Compound & Symmetry & Case & Functional & Remark & Calculated minimum direct band gap [eV] & experiment \\
\hline
LaYAl2O6 & I-42m & +1.6% uniaxial strain along [100], other dimensions held & PBE+rVV10L & - & 3.666 & - \\
cubic perovskite RbZnF3 & Pm-3m & - & GW (G0W0 from PBE) & - & 8.472 & - \\
cuprous oxide & Pn$\bar{3}$m, #224 & (110) in-plane biaxial strain of +2.4% & GW (G0W0 from PBE) & - & 1.070 & unstrained Cu2O (cubic, Pn-3m): band gap = 2.17 eV (298 K) \\
InBN$_{2}$ & R3m, #160 & - & DFT-PBE & - & 0.781 & - \\
GaYN$_{2}$ & P3m1, #156 & - & DFT-HSE06 & - & 2.108 & - \\
Ga$_{2}$S$_{2}$Te & I4$_{1}$md, #109 & (001) plane strained biaxially by +3.6%, remaining dimensions unchanged & DFT-PBEsol & - & 2.013 & - \\
InGaSeTe & Cm & +0.75% biaxial strain in the (100) plane & RPBE+D3 & doubtful: the gap is so narrow that the bands may be crossed or inverted & 0.122 & - \\
tantalum pentoxide & Pmmn, #59 & [010] axis strained uniaxially by -1.5% & HSE06@PBE & - & 4.863 & unstrained Ta2O5 (Amm2): band gap = 4.0 eV (powder, diffuse reflectance) \\